{"compound": "strontium tin oxide", "space_group": "Cmcm", "measured": "SrSnO3 (Pnma): volume 13.13 Å³/atom (diffraction)", "method": "r²SCAN", "cell volume per atom [A^3/atom]": 13.2}